{"compound": "SnHfSr₂O₆", "space_group": "P4/mmm, tetragonal", "method": "DFT (r2SCAN)", "mean atomic volume [Å^3/atom]": 13.7}
{"compound": "Nb₆AsP₅", "space_group": "C2, monoclinic", "system": "+3% uniaxial strain along [100]", "method": "CHGNet 0.3.0 (machine-learned potential)", "mean atomic volume [Å^3/atom]": 16.5}
{"compound": "colquiriite AlCaLiF₆", "method": "DFT (PBE)", "mean atomic volume [Å^3/atom]": 12.1, "measured": "volume 11.63 Å³/atom (diffraction)"}
{"compound": "Li2TaNbN4", "space_group": "C2/m", "method": "MACE-MPA-0 (machine-learned potential)", "mean atomic volume [Å^3/atom]": 10.7}
{"compound": "AlBaGeH", "space_group": "P3m1, trigonal", "method": "DFT (PBEsol)", "mean atomic volume [Å^3/atom]": 20.7, "measured": "volume 21.32 Å³/atom (300 K, diffraction)"}
{"compound": "KMgYN2", "space_group": "P-4m2", "system": "at 4 GPa", "method": "DFT (PBEsol)", "mean atomic volume [Å^3/atom]": 19.4}
{"compound": "Ti₄MgO₈", "space_group": "R3̄m, rhombohedral", "system": "-0.8% biaxial strain in the (0001) plane", "method": "MACE-MPA-0 (machine-learned potential)", "mean atomic volume [Å^3/atom]": 11.5}
{"compound": "CsGeI₂Br", "space_group": "Pmmm, orthorhombic", "system": "+1% uniaxial strain along [100]", "method": "PET-MAD-S 1.6 (machine-learned potential)", "mean atomic volume [Å^3/atom]": 39.5}
{"compound": "ZnCd₅S₆", "space_group": "P3m1, trigonal", "method": "Stillinger-Weber (force field)", "mean atomic volume [Å^3/atom]": 23.9}
{"compound": "ordered Ge₀.₂₅Si₀.₇₅", "space_group": "C2/m, monoclinic", "system": "at 2 GPa", "method": "DFT (r2SCAN)", "mean atomic volume [Å^3/atom]": 20.3}
{"compound": "CsCl-type RbI", "space_group": "Pm-3m", "system": "+2% biaxial strain in the (001) plane", "method": "DFT (PBE)", "mean atomic volume [Å^3/atom]": 46.9, "measured": "unstrained RbI (Fm-3m): volume 49.47 Å³/atom (diffraction)"}
{"compound": "Al₈NAs₄Sb₃", "space_group": "P3m1, trigonal", "system": "at 1 GPa", "method": "PET-OMat-S (machine-learned potential)", "mean atomic volume [Å^3/atom]": 23.8}
{"compound": "CdZnSnO4", "space_group": "Pmma", "system": "-1.5% uniaxial strain along [001]", "method": "DFT (PBEsol)", "mean atomic volume [Å^3/atom]": 12.8}
{"compound": "SnZr₂HfO₈", "space_group": "Pmm2, orthorhombic", "method": "DFT (PBE)", "mean atomic volume [Å^3/atom]": 11.6}
{"compound": "VIn₂PO₈", "space_group": "Amm2, orthorhombic", "system": "+1.2% biaxial strain in the (001) plane", "method": "rev-vdW-DF2", "mean atomic volume [Å^3/atom]": 13.3}
{"compound": "TiTaN₂", "space_group": "Imm2, orthorhombic", "system": "+1% biaxial strain in the (010) plane", "method": "DFT (PBEsol)", "mean atomic volume [Å^3/atom]": 10.3}
{"compound": "brownmillerite In₂Ba₂O₅", "method": "SevenNet-l3i5 (machine-learned potential)", "mean atomic volume [Å^3/atom]": 17.7, "measured": "volume 16.97 Å³/atom (diffraction)"}
{"compound": "Cd₆S₃SeTe₂", "space_group": "P3m1, trigonal", "system": "+1% biaxial strain in the (11-20) plane", "method": "DFT (LDA)", "mean atomic volume [Å^3/atom]": 27.6}
{"compound": "Sn₆Ni₂Co", "space_group": "I4/mmm, tetragonal", "method": "DFT (PBEsol)", "mean atomic volume [Å^3/atom]": 19.5}
{"compound": "SnZnO₂", "space_group": "P4mm, tetragonal", "method": "SevenNet-l3i5+D3(BJ) (machine-learned potential)", "mean atomic volume [Å^3/atom]": 16.4}
{"compound": "CsCl-type PtMn", "method": "MACE-MPA-0 (machine-learned potential)", "remark": "not the ground state", "mean atomic volume [Å^3/atom]": 15.1, "measured": "PtMn (P4/mmm): volume 13.79 Å³/atom (diffraction)"}
{"compound": "Ti₄Zr₃N₇", "space_group": "R3m, rhombohedral", "system": "-1.5% uniaxial strain along [0001]", "method": "MACE-MPA-0 (machine-learned potential)", "mean atomic volume [Å^3/atom]": 10.7}
{"compound": "fluorite-type CoSi₂", "space_group": "Fm3̄m, cubic", "system": "+1% uniaxial strain along [111]", "method": "SevenNet-0 (machine-learned potential)", "mean atomic volume [Å^3/atom]": 12.9, "measured": "unstrained CoSi2 (Fm-3m): volume 12.87 Å³/atom (diffraction)"}
{"compound": "ordered In₀.₇₅Ga₀.₂₅N", "space_group": "Pm, monoclinic", "system": "+0.75% biaxial strain in the (001) plane", "method": "CHGNet 0.3.0+D3(BJ) (machine-learned potential)", "mean atomic volume [Å^3/atom]": 14.6}